Mn3Al9Ge [P6_3/mmc, #194] by r²SCAN => volume per atom 14.7 Å³/atom
Sr2Ca2As2O [I4/mmm] by r2SCAN+rVV10 => volume per atom 24.3 Å³/atom
ordered Ba0.125Sr0.875TiO3 [Pm-3m, #221] by r²SCAN => volume per atom 12.0 Å³/atom
CaAg2SnSe4 [I-4, #82] by r²SCAN => volume per atom 29.6 Å³/atom
SrMg8Hg7Zn16S32 [P-42m, #111] by r2SCANh => volume per atom 22.0 Å³/atom
LaPd6As4 [P-6m2, #187] by r²SCAN => volume per atom 17.3 Å³/atom
2H-ZnSe by r2SCANh => volume per atom 22.8 Å³/atom; vs measured: volume = 22.39 Å³/atom (diffraction)
HfZr3BN3 [Pm-3m, #221] by r²SCAN => volume per atom 12.5 Å³/atom
HgZn16Be15Te32 [I-4m2] by HSEsol => volume per atom 25.2 Å³/atom
ordered CuIn0.5Ga0.5S2 [I-42m, #121] by r2SCAN+rVV10 => volume per atom 19.6 Å³/atom
HfNb5C6 [C2/m, #12] by r²SCAN => volume per atom 11.4 Å³/atom
Sc2Ti2O7 [C2/m, #12] by HSE06 => volume per atom 13.0 Å³/atom
Ba5(BO3)3Cl [C222_1, #20] by r²SCAN => volume per atom 17.2 Å³/atom
YTi2Ir2 [I4/mmm, #139] by r²SCAN => volume per atom 19.2 Å³/atom
Fe2Co3 [I4/mmm, #139] by r²SCAN => volume per atom 11.3 Å³/atom
fcc Ir [Fm-3m], no spin by r²SCAN => volume per atom 14.2 Å³/atom; vs measured: Ir (Fm-3m): volume = 14.15 Å³/atom (diffraction)